trigonal gallium aluminum phosphide GaAl₂P₃ (space group P3m1), -0.8% uniaxial strain along [0001]
functional: DFT-PBEsol
E(ε) − E(0): 0.641 meV atom⁻¹
axial stress under uniaxial loading (tensile positive): -1.205 GPa

rhombohedral magnesium zinc oxide Mg₄Zn₃O₇ (space group R3m), -4.5% biaxial strain in the (11-20) plane
functional: DFT (r2SCAN)
hole eff. mass (directional harmonic avg.): 1.252 m0
E(ε) − E(0): 49.05 meV atom⁻¹
avg. in-plane stress (+ = tension): -19.25 GPa

orthorhombic cesium niobium oxide Cs₃NbO₄ (space group Imm2)
functional: hybrid DFT (HSE06)
largest Cs–ligand distance in the first coordination shell: 3.123 Å

trigonal sodium lithium zinc sulfide NaLiZnS₂ (space group P3m1), +1.5% biaxial strain in the (0001) plane
functional: HSE12
computed band-gap energy: 3.3 eV
observed: unstrained NaLiZnS2 (alloy, P-3m1): band gap = 3.41 eV (UV-Vis transmission)

trigonal NbMo₃Se₇Te (space group P3m1)
functional: r2SCAN+D3(BJ)
density of electronic states g(E) within roughly 0.4 eV on either side of the Fermi level: 0.252 states/eV per atom

hexagonal SrCaNI (space group P6₃mc)
functional: DD-PBE0
computed band-gap energy: 3.3 eV

U2W (space group I4/mmm)
functional: HSE03
computed band-gap energy: 0.0 eV

tetragonal lithium nickel oxide Li₃NiO₂ (space group P4₂/mnm)
functional: DFT-PBEsol
density of electronic states g(E) within roughly 0.4 eV on either side of the Fermi level: 0.445 states/eV per atom
spin polarization near the Fermi level: -95.95 %
largest local magnetic moment (spin contribution): 0.761 μ_B

triclinic Hf₃ScGe₄Sb₄ (space group P1̄)
functional: DFT (r2SCAN)
calculated density: 9.025 g/cm3
mean distance to the closest neighbouring atom: 2.826 Å
cell length a: 7.599 Å
lattice constant b: 7.604 Å
cell parameter along the c axis: 9.445 Å

orthorhombic calcium zinc oxide CaZnO₂ (space group Pmmn), +2.4% biaxial strain in the (001) plane, other dimensions held
functional: DFT-PBEsol
mean distance to the closest neighbouring atom: 2.195 Å
minimum distance from Zn to its nearest neighbors: 2.124 Å
largest Zn–ligand distance in the first coordination shell: 2.387 Å

BaCu2O2 (space group I41/amd)
functional: hybrid DFT (HSE06)
computed band-gap energy: 2.7 eV

monoclinic scandium yttrium selenide ScYSe₃ (space group P2₁/m)
functional: DFT-PBEsol
lowest ω_opt(Γ) (< 0 if imaginary): 42.79 cm-1

trigonal nickel platinum oxide NiPtO₄ (space group P3̄m1)
functional: optB88-vdW
computed Eg^dir: 0.582 eV

Zn2GeSiP4 (space group I-4)
functional: SevenNet-0 (machine-learned potential)
enthalpy of formation: -0.3 eV atom⁻¹

tetragonal gadolinium scandium oxide Gd₂Sc₂O (space group P4/mmm), at 8 GPa
functional: DFT (LDA)
net spin moment: 2.8 μB/atom

tetragonal intermetallic Mn₂AlZn (space group P4/mmm)
functional: DFT (LDA)
average volume per atom: 12 A^3/atom

triclinic Hg₃GeO₄ (space group P1)
functional: rev-vdW-DF2
remark: doubtful
hole eff. mass (directional harmonic avg.): 1.150 m0

triclinic C₁₈H₁₂Br₄ (space group P1̄), +1.2% biaxial strain in the (001) plane
functional: r2SCAN+D3(BJ)
average volume per atom: 13 A^3/atom

monoclinic intermetallic LaPtAu₂ (space group C2/c), at 1.5 GPa
functional: DFT-PBEsol
average volume per atom: 21 A^3/atom

rhombohedral scandium gallium oxide ScGaO₃ (space group R3̄c)
functional: SevenNet-l3i5 (machine-learned potential)
lowest ω_opt(Γ) (< 0 if imaginary): -243.3 cm-1

monoclinic mercury zinc telluride HgZn₂Te₃ (space group Cc)
functional: sX-LDA
computed band-gap energy: 1.1 eV

hexagonal scandium cobalt carbide ScCo₂C (space group P6₂22), +1.2% uniaxial strain along [1-100]
functional: DFT (r2SCAN)
cell length a: 4.744 Å
cell parameter along the c axis: 7.017 Å
calculated density: 6.418 g/cm3
mean distance to the closest neighbouring atom: 2.050 Å
minimum distance from Sc to its nearest neighbors: 2.616 Å
largest Sc–ligand distance in the first coordination shell: 2.900 Å

monoclinic intermetallic MoAu₄ (space group C2/m), +2% biaxial strain in the (010) plane
functional: EAM (force field)
average volume per atom: 17 A^3/atom

tetragonal calcium cobalt gold silicide CaCoAuSi₂ (space group I4̄m2)
functional: DFT (r2SCAN)
density of electronic states g(E) within roughly 0.2 eV on either side of the Fermi level: 0.362 states/eV per atom
spin polarization near the Fermi level: 2.36 %
polycrystalline shear modulus in the Voigt-Reuss-Hill approximation: 64.74 GPa
modulus of elasticity (Hill average): 162.1 GPa
C11: 191.1 GPa
C12: 45.97 GPa

ferberite (iron tungstate), +0.75% biaxial strain in the (001) plane
functional: optB88-vdW
computed band-gap energy: 0.0 eV

Ga6O (space group R-3m)
functional: DFT-PBEsol
bulk elastic modulus: 58 GPa

TiTa2NiSi4 (space group Pm)
functional: SevenNet-l3i5 (machine-learned potential)
enthalpy of formation: -0.4 eV atom⁻¹

1T-hafnium disulfide, -1% uniaxial strain along [0001]
functional: HSE06+D3
conduction-band effective mass: 0.59 m0

rosiaite (lead metaantimonate)
functional: DFT-PBEsol
average volume per atom: 15 A^3/atom
observed: volume = 14.49 Å³/atom (diffraction)

monoclinic zirconium tantalum telluride Zr₂TaTe₆ (space group C2/m)
functional: DFT (LDA)
remark: doubtful: it includes the strain energy of another functional's geometry
enthalpy of formation: -0.7 eV atom⁻¹

monoclinic B₄SbAsP₂ (space group Pm), +1.5% shear strain between [010] and [001]
functional: GLLB-SC
conduction-band effective mass: 0.31 m0

trigonal cobalt platinum nickel silicide CoPtNi₂Si₅ (space group P3m1)
functional: HSEsol
density of electronic states g(E) within roughly 0.2 eV on either side of the Fermi level: 0.279 states/eV per atom